Computed values

r2SCAN predicts that the (100) surface of Ba2TiO4 in Fmm2 has an E_surf of 0.4 J/m2.

Experimentally, CdTe2 (Pa-3) has a band gap of 1.08 eV (film, indirect gap). HSE06 gives cubic CdTe2 in Pa-3, No. 205 a calculated E_gap of 1.1 eV.

r²SCAN, from the Fermi surface gives Au3Hg in Pm-3m a directionally averaged Drude plasma energy of 8.30 eV.

HSE06 predicts that rhombohedral Li3Nb3MoRu4Ge4 in R3m, No. 160 has a V/N of 14 Å3/atom.

HSEsol gives orthorhombic NaCaBrCl4 in Pnma, No. 62 a calculated minimum direct band gap of 3.80 eV, a calculated SOC-corrected band gap of 3.63 eV, a mass per unit volume of 2.27 g/cm³ and an E_compound − E_competing phases of 41 meV/atom.

r²SCAN+rVV10 predicts that rhombohedral Cs2LiAs7 in R3m, No. 160 has a magnetization M of 0.0 Bohr magnetons per atom.

r2SCAN gives rhombohedral YGe2Si6O in R-3m, No. 166 (temperature: 300) a r2SCAN Boltzmann-transport lattice thermal conductivity κl along the best-conducting direction at room temperature of 31.04 W/(m·K), an average lattice thermal conductivity κL at room temperature without isotope scattering (Boltzmann transport equation, r2SCAN) of 25.22 W/(m·K), a r2SCAN BTE 4ph share of heat-carrying phonon scattering at room temperature of 5.9 %, a thermal-conductivity-weighted median phonon mean free path at room temperature from r2SCAN BTE calculations of 57.6 nm, a κL along a at room temperature (BTE, r2SCAN) of 31.04 W/(m·K) and a lattice thermal cond. κ_latt ∥ b (T = 300 K, r2SCAN, Boltzmann eq.) of 31.04 W/(m·K).

r²SCAN0 predicts that tetragonal Sr3SiO5 (strontium oxyorthosilicate) in P4/ncc, No. 130 has a formation enthalpy of -3.2 eV atom⁻¹.

In experiments on AlN (phase not stated), the thermal conductivity is 180 W/(m K) (ceramic, sintered with 8% Y2O3, yttrium aluminate second phase). r2SCAN gives zinc-blende aluminium nitride (temperature: 300, grain: 20) a lattice contribution to the c-axis thermal conductivity at room temperature from Boltzmann transport theory at the r2SCAN level of 312.82 W/(m·K).

strained cells' levels (r²SCAN, without spin-orbit coupling) predicts that tetragonal In2S3 (diindium trisulfide) in I4_1/amd, No. 141 (temperature: 900, bands: hse06, carriers: holes, doping: 19) has a valence-band deformation potential of 2.0 eV.

r²SCAN+U gives rhombohedral Cs3Mg3TaW3O16 in R3c, No. 161 a compression modulus of 21 GPa.

AMSET without the carriers' screening of phonons (r²SCAN's bands fitted to HSE06's, with spin-orbit coupling) gives rhombohedral BiInSnGeTe6 in R3, No. 146 (temperature: 900, bands: hse06, carriers: electrons, doping: 19) an electron POP scattering rate at 900 K (undoped crystal) of 174.4 per ps and an n-type Seebeck coefficient S (10¹⁹ cm⁻³, 900 K, AMSET) of -428 μV/K.

r2SCAN predicts that DyCo2B2 in I4/mmm has a compression modulus of 157 GPa.

Boltzmann equation in r²SCAN gives monoclinic NaRhGeO4 in P2_1/m, No. 11 (temperature: 300) an average lattice thermal conductivity at room temperature from the Boltzmann transport equation with r2SCAN of 12.15 W/(m·K), a κ_lat along the lowest-conductivity axis (T = 300 K, r²SCAN) of 2.66 W/(m·K), a ratio of the largest to the smallest principal lattice thermal conductivity at room temperature calculated with r2SCAN of 6.8, a mean relative phonon linewidth at room temperature (r2SCAN) of 1.5 % and a wave-like tunneling fraction of the lattice thermal conductivity at room temperature from the Boltzmann transport equation with r2SCAN of 3.39 %.

r2SCAN gives AuBr in P42/ncm a calculated E_gap of 1.9 eV.

r2SCAN gives monoclinic Na2Si2O5 (disodium disilicate) in P2_1/c, No. 14 a low-frequency dielectric constant of 5.

r2SCAN gives tetragonal Cd2SeS in P-4m2, No. 115 a Debye average elastic wave velocity (vm) of 1.96 km/s, a longitudinal sound velocity along the fastest direction of 4.12 km/s, a minimum acoustic velocity v_min over all propagation directions of 1.31 km/s, a Zac (polycrystalline) of 19.9 MRayl and a Cahill minimum thermal conductivity κ_min at room temperature of 0.44 W/(m·K).

Meep, on r²SCAN gives tetragonal TaMoN in P4/nmm, No. 129 a WGP extinction ratio at 365 nm of 51.7 dB and a wire-grid transmittance T at λ = 365 nm of 60 %.

Boltzmann equation in PET-OMat, on a structure that the potential relaxed and DFT didn't gives tetragonal VSbO4 (vanadium antimonate) in I4_1md, No. 109 (temperature: 300, grain: 50) an average phonon linewidth-to-frequency ratio at room temperature from the Boltzmann transport equation with a machine-learned interatomic potential of 0.84 %, a fractional contribution of the wave-like channel to κph at room temperature from the BTE using a machine-learning potential (MLP) of 1.76 %, a τ_4ph⁻¹/τ_tot⁻¹ for heat-carrying phonons at room temperature (machine-learned potential, Boltzmann equation) of 2.6 % and a phonon mean free path at 50% cumulative lattice thermal conductivity at room temperature (BTE, machine-learning potential) of 77.0 nm.

Experiment gives GaN (P63mc) a thermal conductivity of 2 W/(cm K) (single crystal, 1e+18 carriers per cm³, in the basal plane, 298 K, n-type, laser flash). HSE06 predicts that zinc-blende gallium mononitride (temperature: 300, grain: 20) has a highest principal lattice thermal conductivity at room temperature from the Peierls–Boltzmann equation with the HSE06 hybrid functional of 226.45 W/(m·K), an average isotopically pure lattice thermal conductivity at room temperature (BTE, HSE06) of 326.94 W/(m·K), a HSE06-BTE ratio of four-phonon to total scattering for heat-conducting modes at room temperature of 5.5 %, a κ-weighted median phonon MFP (HSE06, BTE, 300 K) of 286.7 nm, an a-axis lattice thermal conductivity at room temperature (BTE, HSE06) of 226.45 W/(m·K) and a BTE-calculated LTC along the b axis at room temperature using HSE06 of 226.45 W/(m·K).

PBEsol predicts that tetragonal Os4GeSi3 in P4/mmm, No. 123 has a compression modulus of 300 GPa.

In the lab, As2S3 (P21/c) shows a band gap of 2.6 eV (monoclinic). HSE06 predicts that orpiment (arsenious sulfide) has a calculated E_gap of 2.7 eV.

r²SCAN+U predicts that the (310) surface of MnRh2O4 in Fd-3m has an E_surf of 1.8 J/m2.

Ziman's formula (on r²SCAN's electron-phonon coupling, with PBEsol's spin-orbit correction) predicts that Pd2AgHg in P4/mmm has a temperature coefficient of the phonon-limited resistivity at room temperature (r2SCAN, with any spin-orbit correction) of 0.347 % per K.